{"compound": "trigonal GdAl2Si2", "space_group": "P-3m1", "method": "r2SCAN+SOC", "theoretical band gap [eV]": 0.0}
{"compound": "CuSnSb", "space_group": "F-43m", "method": "r²SCAN", "theoretical band gap [eV]": 0.0}
{"compound": "hexagonal Mn", "space_group": "P6_3/mmc", "system": "(0001)-oriented surface, 9.9 Å thick film", "method": "r²SCAN", "theoretical band gap [eV]": 0.0, "expt.": "bulk Mn (P4132): band gap 0 eV (a metal, no gap)"}
{"compound": "orthorhombic BaZrO3", "space_group": "Imma", "method": "PBEsol", "remark": "doubtful", "theoretical band gap [eV]": 3.3, "expt.": "BaZrO3 (Pm-3m): optical gap 4.76 eV (assuming an indirect gap, at an unstated temperature, from a Tauc plot of transmission, on a single crystal)"}
{"compound": "WSi2C3", "space_group": "Imm2", "system": "(100) surface, 4.6 Å film", "method": "HSE06", "theoretical band gap [eV]": 0.0}
{"compound": "tetragonal Co3PdNi2", "space_group": "P4/mmm", "system": "(110)-oriented surface, 7.1 Å thick film", "method": "HISS", "theoretical band gap [eV]": 0.0}
{"compound": "monoclinic Ge3Cl8", "space_group": "P2_1/c", "method": "BEEF-vdW", "theoretical band gap [eV]": 1.8}
{"compound": "Cu3SbTeS3", "space_group": "Cm", "method": "LDA", "theoretical band gap [eV]": 0.0}
{"compound": "Sc5RhAu4", "space_group": "P4/mmm", "system": "(110) surface, 4.7 Å film", "method": "HSE06", "theoretical band gap [eV]": 0.0}
{"compound": "YScIrZn", "system": "(110) slab, approx. thickness 10 Å, Hf instead of the outermost Sc", "method": "HSE06", "theoretical band gap [eV]": 0.0}
{"compound": "monoclinic IrPdSi2", "space_group": "P2_1/m", "system": "(010)-oriented surface, 10.5 Å thick film", "method": "HSE06", "theoretical band gap [eV]": 0.0}
{"compound": "In2TeSe", "space_group": "P63mc", "method": "WC", "theoretical band gap [eV]": 0.2}